Simulation summary

Crystal	Symmetry	System	Functional	Remark	Result	experiment
V8Ni	I4/mmm	(100) surface, 17.4 Å film	hybrid DFT (HSE06)	doubtful: the cells may be in different spin or electronic states, so their differences needn't come from the stated change	density of states within about 0.2 eV of the Fermi level 0.775 states/eV per atom	-
magnesium boron nitride(110) surface	P4/mmm	slab thickness = 4.4 Å	optB88-vdW	-	ionization energy 4.36 eV	-
CoPdNi$_3$(11$\bar{2}$0) surface	R3m	slab thickness = 7.6 Å	BEEF-vdW	-	work function 4.71 eV	-
TaWS2Se2	-	sheet	DFT (LDA)	doubtful	work function 5.95 eV	-
ordered In$_{0.6}$Ga$_{0.2}$Al$_{0.2}$Sb	Imm2	point defect Va$_{Sb}^{×}$ (site 4 of 5), 30-atom supercell, referenced to the pure elements	MS-PBEl	doubtful: it includes the strain energy of another functional's geometry	defect formation energy 2.37 eV	-
ordered Mg$_2$Si$_{0.5}$Ge$_{0.5}$O$_4$	P3m1	-	PBEsol0	-	volume 10.5 Å³/atom	-
BaNiCu2	R3m	-	MS0	-	density of states within about 0.2 eV of the Fermi level 0.536 states/eV per atom; mean Fermi velocity 5.052 10⁵ m/s	-
Ni$_5$CuGe$_2$	Pbam	point defect Al$_{Ge}$, 1 of 8 replaced	SOGGA11	-	density of states within about 0.4 eV of the Fermi level 0.493 states/eV per atom	-
TiNiC	P$\bar{6}$2m	point defect Si$_{C}$ (next to 3 Ni and 6 Ti), 1 of 9 replaced	DFT (r2SCAN)	-	lattice constant a 5.695 Å; lattice constant c 3.221 Å; mean distance from the doped site to its 9 nearest neighbours 2.392 Å; change in volume per atom 4.048 %	-
CrB-type nickel monoboride	-	point defect O$_{B}$, dopant: O, 25%	DFT (PBEsol)	-	density of states within about 0.4 eV of the Fermi level 0.496 states/eV per atom	-
Sr$_5$Ta$_4$O$_{15}$	P$\bar{3}$m1	-	MACE-MPA-0 (machine-learned potential)	-	energy of formation -3.19 eV/atom	-
HfRhPtZn	I$\bar{4}$m2	point defect Ga$_{Pt}$, 1 of 8 replaced	DFT (PBEsol)	-	density of states within about 0.4 eV of the Fermi level 0.362 states/eV per atom	-
Sc2ZrS3	P63/mmc	Mo substituting for Zr, 1 in 6	r²SCAN+SOC	-	density of states within about 0.4 eV of the Fermi level 0.473 states/eV per atom	-
LaScTiRuO$_6$	R3	-	r²SCAN+rVV10	-	calculated band gap 1.44 eV	-
BaPd4B	Pnma	Au substituting for Pd (11-fold site), 1 in 16	hybrid DFT (HSE06)	-	substitution energy 0.33 eV	-
Hf$_2$ZrIrAu$_2$Al$_3$(010) surface	Amm2	slab thickness = 11.6 Å	DFT (PBEsol)	-	surface energy 2.05 J/m2	-
Ni2AgIn	P-3m1	(10-10) surface, 14.6 Å film	SG4	-	density of states within about 0.2 eV of the Fermi level 0.722 states/eV per atom	-
ordered HgSe$_{0.2}$Te$_{0.8}$	I$\bar{4}$	point defect Ga$_{Hg}$ (next to 4 Te), 1 of 15 replaced	hybrid DFT (HSE06)	-	substitution energy 0.18 eV	-
VInSbF$_6$	P3	point defect Va$_{F}^{×}$ (2-fold site), simulation box of 27 atoms	rVV10	-	net spin moment of the cell 8 μB; largest spin moment on one atom 2.112 μB	-
U2N3	P-3m1	-	PET-OMat-S (machine-learned potential)	-	volume 13.6 Å³/atom	volume = 13.82 Å³/atom (diffraction)
MgLa2Y	C2/m	(100) surface, 5.2 Å film	DFT (r2SCAN)	-	work function 2.96 eV	-
ordered PbCdS$_{1.5}$Te$_{0.5}$	P1	point defect F$_{i}^{×}$, 32-atom supercell, referenced to the pure elements	OFR2	doubtful: it includes the strain energy of another functional's geometry	defect formation energy -2.32 eV	-
Ge$_4$P$_5$N$_3$	R3	-	SCAN	-	density of states within about 0.4 eV of the Fermi level 0.179 states/eV per atom	-
4Ha-niobium diselenide	-	-	DFT (PBEsol)	-	density of states within about 0.4 eV of the Fermi level 0.745 states/eV per atom	-
HfZr2Se3Te3	P3m1	neutral Te vacancy (site 2 of 3), 36-atom cell, from the pure elements	MS1	doubtful: it includes the strain energy of another functional's geometry	defect formation energy 2.70 eV	-
CdSn4Se5	I4/mmm	(001) surface, 14.7 Å film	DFT (r2SCAN)	-	surface energy 0.27 J/m2	-
YB$_2$C$_2$(101) surface	I4/mcm	slab thickness = 6.4 Å	WC	-	density of states within about 0.2 eV of the Fermi level 0.315 states/eV per atom	-
zirconium monoxide	C2/m	-	OFR2	doubtful: the average over energy may be far from the value at the Fermi level itself, and can even change the other way	density of states within about 0.4 eV of the Fermi level 0.329 states/eV per atom	-
Y$_2$NO(11$\bar{2}$0) surface	R$\bar{3}$m	slab thickness = 10.2 Å	HISS	doubtful: it includes the strain energy of another functional's geometry	surface energy 1.88 J/m2	-
β-silicon nitride	-	point defect Ir$_{Si}$, 1 of 18 replaced	MS-B86bl	-	substitution energy 7.91 eV	-
InBNP	Cm	(010) surface, 4.5 Å film	PET-MAD-S 1.6 (machine-learned potential)	doubtful: the cells may differ in a second way, such as a distortion that only some of them made, so their differences needn't come from the stated change	surface energy 0.31 J/m2	-
Mg3HfZr12	P4/mmm	neutral Hf interstitial, 32-atom cell	DFT (r2SCAN)	-	density of states within about 0.4 eV of the Fermi level 1.085 states/eV per atom	-